First-principles data

[HSE06] Zn6S5Se in C222: bulk modulus = 73 GPa
[PBEsol] cubic MnCr2V in #216: bulk modulus = 268 GPa
[PBEsol] monoclinic AgSr2Ge2 in #12: bulk modulus = 42 GPa
[PBEsol] orthorhombic Ru3TaTi2 in #65: bulk modulus = 248 GPa
[PBEsol] orthorhombic Nb3As2P in #44: bulk modulus = 185 GPa
[PBEsol] orthorhombic ZrLu2O5 in #63: bulk modulus = 156 GPa
[HSE06] monoclinic Li3NaH4Se4 in #3: bulk modulus = 16 GPa
[rigid-ion Morse (force field)] cubic perovskite SnBaO3: bulk modulus = 154 GPa [experiment: bulk modulus = 145.8 GPa (polycrystal, 95% dense, ultrasonic pulse-echo)]
[HISS] hexagonal Sn3NiIr2Sc3 in #189: bulk modulus = 148 GPa
[MACE-MPA-0 (machine-learned potential)] CaZrP2O8 in C2/m: bulk modulus = 62 GPa
[PET-MAD-S 1.6 (machine-learned potential)] monoclinic AgY5SeS3 in #8: bulk modulus = 79 GPa
[PET-OMAD-S (machine-learned potential)] hexagonal In6Ag3Ba2 in #189: bulk modulus = 45 GPa
[r2SCAN] Cs2AlH4F in P4/mmm: bulk modulus = 22 GPa
[rVV10] trigonal MnMg2Br6 in #162: bulk modulus = 23 GPa
[PET-OMAD-S+D3(BJ) (machine-learned potential)] monoclinic Sn2Cs4Br3ClI4 in #12: bulk modulus = 17 GPa
[HSE06] tetragonal V2BiYO8 in #119: bulk modulus = 130 GPa